Calculated properties

Calculations on ZnGaF5 (space group Immm) (+3% uniaxial strain along [100], other dimensions held) with PBEsol+D3(BJ) yield an electron effective mass of 0.42 electron masses.

Calculations on Ga2B3As3Sb2 (space group Imm2) with PET-OMat-S (machine-learned potential) yield a formation energy of 0.2 eV per atom.

With r²SCAN, we obtain for Ba3TiO5 (space group P-43m) a Poisson's ratio (Hill average) of 0.365, a longitudinal speed of sound in a polycrystal of 4.546 km/s, a transverse speed of sound in a polycrystal of 2.097 km/s and an elastic Debye temperature of 260.7 K.

Measurements on TiO2 (Pnma) find a = 9.459, b = 2.958, c = 4.902 Å (diffraction, on the paper's own axes). Measurements on unstrained TiO2 (TiO2-R (ramsdellite), Pnma) find a density of 3.87 g/cm³. Calculations on ramsdellite TiO<sub>2</sub> (space group Pnma) (+1.5% uniaxial strain along [010]) with HSE yield a lattice constant a of 9.405 Å, a lattice constant b of 2.998 Å, a lattice constant c of 4.873 Å, a density of 3.860 g/cm³, a mean distance to the nearest neighbour of 1.886 Å and a shortest distance from Ti to its first shell of neighbours of 1.874 Å.

With EV93, we obtain for C<sub>18</sub>H<sub>16</sub>N<sub>2</sub>O<sub>4</sub> (space group P-1) (at 3 GPa) a hole mass (harmonic mean over directions) of 5.732 m_e.

With HSE06+D3(BJ), we obtain for CdAsI (space group P2<sub>1</sub>/m) (+3% biaxial strain in the (001) plane, other dimensions held) a density of states within about 0.2 eV of the Fermi level of 0.137 states/eV per atom.

Calculations on Ca2Mo2NO5 (space group P4/mmm) (on the lattice of Sr2Mo2NO5) with GGA-PBEsol yield a density of states within about 0.2 eV of the Fermi level of 0.243 states/eV per atom.

With WC, we obtain for Sc<sub>4</sub>CPb<sub>2</sub> (space group I4/mmm) a volume of 21 Å³ per atom.

Calculations on the cesium scandium silver hydride Cs<sub>2</sub>ScAgH<sub>6</sub> (space group Fm-3m) with r²SCAN+rVV10 yield a calculated band gap of 2.4 eV.

With rVV10, we obtain for C<sub>24</sub>H<sub>20</sub>Si (space group P-42<sub>1</sub>c) (+1% biaxial strain in the (110) plane) (remark: doubtful: the cell isn't fully relaxed) an electron effective mass of 1.80 electron masses.

With MACE-MPA-0 (machine-learned potential), we obtain for intermetallic CoNiSn (space group P-62m) a lowest optical phonon at the zone centre (negative if imaginary) of 52.27 cm⁻¹.

Calculations on AuInGeSe<sub>2</sub>S<sub>2</sub> (space group C2) (+1.6% uniaxial strain along [100]) with PET-OMat-S (machine-learned potential) yield an energy relative to the unstrained cell of 1.416 meV/atom and a uniaxial stress, positive in tension of 1.047 GPa.

With BEEF-vdW, we obtain for intermetallic AgCo<sub>4</sub> (space group I4/m) (remark: doubtful: it includes the strain energy of another functional's geometry) a formation energy of 0.3 eV per atom.

Calculations on Zr<sub>2</sub>BAs (space group Cmcm) with r²SCAN yield a density of states within about 0.2 eV of the Fermi level of 0.361 states/eV per atom, a shear modulus (Hill average) of 88.25 GPa, a Young's modulus (Hill average) of 215.1 GPa, a Poisson's ratio (Hill average) of 0.218, a longitudinal speed of sound in a polycrystal of 6.103 km/s and a transverse speed of sound in a polycrystal of 3.663 km/s.

Calculations on the niobium molybdenum chromium nitride NbMoCr<sub>2</sub>N<sub>2</sub> (space group P4mm) with SevenNet-l3i5 (machine-learned potential) (remark: without LO-TO splitting) yield a highest zone-center phonon of 601 cm⁻¹.

Calculations on wurtzite GeC (space group P6<sub>3</sub>mc) with HSE yield a calculated smallest direct gap of 4.012 eV.

With PET-OMat-S (machine-learned potential), we obtain for La<sub>2</sub>PdPtAu<sub>2</sub>Al<sub>4</sub> (space group Amm2) a bulk modulus of 96 GPa.

Calculations on La2Rh3Ag (space group R-3m) with PET-MAD-S 1.6 (machine-learned potential) (remark: without LO-TO splitting) yield a highest zone-center phonon of 240 cm⁻¹.

With LDA, we obtain for CuPt-ordered Ga2PAs (space group R3m) a lowest optical phonon at the zone centre (negative if imaginary) of 69.27 cm⁻¹.

With PBEsol+DMFT, we obtain for beta-MnB (+1.5% uniaxial strain along [010]) a largest lasting moment of a d shell in the paramagnet of 1.161 μB, a largest instantaneous moment of a d shell of 2.179 μB and a mass enhancement of the quasiparticles of 3.008.

With SevenNet-l3i5 (machine-learned potential), we obtain for CdAlSbTe (space group R3m) a formation energy of -0.3 eV per atom.

With r²SCAN, we obtain for KPF6 (space group R-3) (+3.6% shear strain between [0001] and [11-20]) (remark: doubtful: the cell may not be fully relaxed) a calculated band gap of 8.6 eV.

With r²SCAN, we obtain for the tantalum molybdenum nitride Ta<sub>3</sub>MoN<sub>2</sub> (space group P3m1) a volume of 13 Å³ per atom.

With HISS, we obtain for PdCo<sub>3</sub>SiGe<sub>3</sub> (space group Cm) a calculated band gap of 0.0 eV.

With GGA-PBEsol, we obtain for the indium aluminum sulfide InAlS<sub>3</sub> (space group P6<sub>3</sub>/mmc) a hole mass (harmonic mean over directions) of 0.778 m_e, a shear modulus (Hill average) of 32.57 GPa, a Young's modulus (Hill average) of 86.67 GPa, an elastic constant C11 of 121.8 GPa and an elastic constant C12 of 84.30 GPa.

Calculations on intermetallic W<sub>2</sub>Mo<sub>5</sub>Co (space group Pmmm) with HSE yield a formation energy of 0.1 eV per atom.

With BEEF-vdW, we obtain for intermetallic IrPtNi<sub>3</sub>Al<sub>5</sub> (space group P4mm) a formation energy of -0.8 eV per atom.

With HSE, we obtain for ZrNbCAs (space group P3m1) a calculated band gap of 0.0 eV.

Calculations on the sodium fluoride NaF<sub>5</sub> (space group I4<sub>1</sub>/amd) with r²SCAN yield a formation energy of -0.9 eV per atom.

Calculations on the manganese cobalt cadmium silicide MnCoCdSi (space group P4mm) (+2.4% biaxial strain in the (100) plane) with GGA-PBEsol yield a density of states within about 0.2 eV of the Fermi level of 0.415 states/eV per atom, a mean Fermi velocity of 4.030 10⁵ m/s, a spin polarisation near the Fermi level of -5.10 %, a largest spin moment on one atom of 2.536 μB, an energy relative to the unstrained cell of 12.80 meV/atom and a mean in-plane stress, positive in tension of 6.378 GPa.

Calculations on C<sub>2</sub>H<sub>4</sub>N<sub>2</sub>Se<sub>2</sub> (space group P2<sub>1</sub>/c) (at 0.5 GPa) with r²SCAN+D3(BJ) (remark: doubtful) yield a hole mass (harmonic mean over directions) of 1.866 m_e.

With SG4, we obtain for Cu<sub>2</sub>CdSiSe<sub>2</sub>Te<sub>2</sub> (space group Fmm2) a bulk modulus of 62 GPa.